At the MACE-MPA-0 (machine-learned potential) level, D022 TaAl3 (No. 139) shows a volume per atom of 15.3 Å³ per atom. Experimentally, it has a volume of 15.75 Å³/atom (293 K, diffraction).
At the DFT (r2SCAN) level, B2 ZrRu (No. 221) shows a volume per atom of 17.4 Å³ per atom. When it is measured, the volume is 17.16 Å³/atom (diffraction).
At the r2SCAN+D3(BJ) level, rutile SnO2 (P42/mnm) shows a volume per atom of 12.1 Å³ per atom. In experiments on it, the volume is 11.92 Å³/atom (diffraction).
At the DFT (PBE) level, zinc-blende BN (under biaxial strain of -1% in the (110) plane) shows a volume per atom of 5.9 Å³ per atom. As measured, unstrained BN (F-43m) has a volume of 5.91 Å³/atom (diffraction).
At the DFT (LDA) level, rock-salt LaS (Fm-3m) shows a volume per atom of 24.0 Å³ per atom. Experiment gives it a volume of 24.24 Å³/atom (diffraction).
According to PW91, L12 TiZn3 (No. 221) has a volume per atom of 14.9 Å³ per atom. As measured, TiZn3 (Pm-3m) has a volume of 15.20 Å³/atom (diffraction).
At the DFT (r2SCAN) level, AlB2-type TaB2 (under 2 GPa) shows a volume per atom of 9.1 Å³ per atom. Experimentally, TaB2 (P6/mmm) at ambient pressure has a volume of 8.98 Å³/atom (diffraction).